{"compound": "Ba2AuBi", "space_group": "Fm-3m, No. 225", "method": "HSE", "calculated minimum direct band gap [eV]": 1.16}
{"compound": "Cs3YBr6", "space_group": "P42/m", "method": "HSE", "calculated minimum direct band gap [eV]": 5.44}
{"compound": "K2NaRuO4", "space_group": "P2/c, No. 13", "method": "r²SCAN", "calculated minimum direct band gap [eV]": 1.57}
{"compound": "SbTeCl", "space_group": "P3m1, No. 156", "method": "HSE", "calculated minimum direct band gap [eV]": 1.55}
{"compound": "Be4Cr3O13", "space_group": "P-4, No. 81", "method": "HSE", "calculated minimum direct band gap [eV]": 4.29}
{"compound": "K2CaMgBi2", "space_group": "Pccm", "method": "HSE", "calculated minimum direct band gap [eV]": 1.34}
{"compound": "SrAcCuH6", "space_group": "C2, No. 5", "method": "r2SCANh", "calculated minimum direct band gap [eV]": 2.45, "ρ [g cm⁻³]": 4.94, "energy relative to competing phases [meV per atom]": 112}
{"compound": "HgIBr", "space_group": "Pnma, No. 62", "experimental value": "HgIBr (alloy, Cmc21): band gap 2.7 eV (approximate absorption edge from UV-vis diffuse reflectance)", "method": "r2SCAN+D4", "calculated minimum direct band gap [eV]": 2.01}
{"compound": "CsMnF4", "space_group": "P4/mbm, No. 127", "method": "r2SCAN+U+rVV10", "calculated minimum direct band gap [eV]": 1.23}
{"compound": "Mn2Ta2O9", "space_group": "P1, No. 1", "method": "r²SCAN", "calculated minimum direct band gap [eV]": 2.33}
{"compound": "FeSbO4", "space_group": "I41/a, No. 88", "method": "r2SCAN+U", "calculated minimum direct band gap [eV]": 2.45}
{"compound": "MgH(BH4)", "space_group": "P21, No. 4", "method": "HSE", "calculated minimum direct band gap [eV]": 6.01}